Task: estimate the PBE result for Pd14Ni6Sb7 (space group R-3).
Answer: average volume per atom 16.1 Å^3/atom

Task: estimate the PBEsol result for Ru2AgCu5 (space group P3m1) (+3% uniaxial strain along [0001]).
Answer: optical reflectivity at a wavelength of 589 nm 68.38 %, refractive index at 589 nm 2.465, k (589 nm) 4.379, refractive index at 193 nm 0.995 and k (193 nm) 1.792

Task: estimate the MACE-MPA-0 (machine-learned potential) result for Zn3Al2Se6 (space group R3).
Answer: Hill shear modulus 24.16 GPa, Young's modulus E in the Hill approximation 61.65 GPa, single-crystal elastic constant C11 76.52 GPa, single-crystal elastic constant C12 33.02 GPa, single-crystal elastic constant C13 24.31 GPa and single-crystal elastic constant C33 97.10 GPa

Q: What does MVS give for ordered V3Ge0.5Si0.5 (space group Pm-3) (P = 6 GPa)?
A: The mean density of states in a window of roughly ±0.2 eV centred on EF is 1.338 states/eV per atom.

Task: estimate the HSE06 result for Mg6Cd2Zn4Te3S9 (space group Pm).
Answer: absorption edge at α = 10 μm⁻¹ 3.848 eV, optical reflectivity at a wavelength of 589 nm 17.89 %, refractive index at 589 nm 2.465, k (589 nm) 0.043, refractive index at 193 nm 2.753 and k (193 nm) 1.798

Task: estimate the TASK result for Al2LaSi2 (space group P4/mmm).
Answer: calculated electronic band gap 0.00 eV

Task: estimate the PBEsol result for Ir3Ge4 (space group R-3m).
Answer: mean density of states in a window of roughly ±0.2 eV centred on EF 0.365 states/eV per atom

In experiments on Zr3Sn (Pm-3n), the band gap is 0 eV (A15, a metal, no gap).
Q: What does HSE06 give for A15 Zr3Sn (space group Pm-3n)?
A: The calculated electronic band gap is 0.00 eV.

Q: What does PBEsol give for Ca2Ir4InGe3 (space group P-4m2) (-2.4% [001] uniaxial strain)?
A: The average volume per atom is 18.4 Å^3/atom.

Experiment gives unstrained Mn2AlB2 (Cmmm) an ordered moment of 0.71 μB (for Mn, 1.6 K, neutron powder diffraction).
Q: What does r2SCAN give for Mn2AlB2 MAB phase ((100) biaxial strain, ε = +1.2%)?
A: The mean density of states in a window of roughly ±0.2 eV centred on EF is 0.325 states/eV per atom, the spin polarization near EF is 68.13 % and the maximum local spin moment is 0.549 μ_B.

Task: estimate the LDA result for Ba2TiNbO6 (space group P4/mmm).
Answer: heat of formation -3.41 eV per atom

Q: What does GAM give for Mg2NiGaO6 (space group R3) ((0001) biaxial strain, ε = +1%)?
A: The magnetic moment is 0.10 μB/atom.

Task: estimate the PET-OMat-S (machine-learned potential) result for B6PBi3Sb2 (space group P3m1).
Answer: single-crystal elastic constant C44 59.33 GPa, Poisson's ratio (Hill) 0.207, longitudinal wave velocity of the polycrystalline aggregate 5.021 km s⁻¹, transverse acoustic velocity vT in polycrystalline form 3.050 km s⁻¹ and Debye temperature (elastic) 379.0 K

Task: estimate the PET-MAD-S 1.6 (machine-learned potential) result for Nb5W2 (space group R-3m).
Answer: average volume per atom 17.5 Å^3/atom

Q: What does LDA give for TiAl3-type Pd3In ((001) biaxial strain, ε = -2%)?
A: The mean density of states in a window of roughly ±0.2 eV centred on EF is 0.540 states/eV per atom and the mean magnitude of the group velocity on the Fermi surface is 5.197 10⁵ m/s.

Task: estimate the PBEsol result for C8H28F10N4O2Ti2 (space group P2_1/c) (remark: not the ground state; doubtful).
Answer: lattice parameter a 8.389 Å and b-axis lattice constant 10.97 Å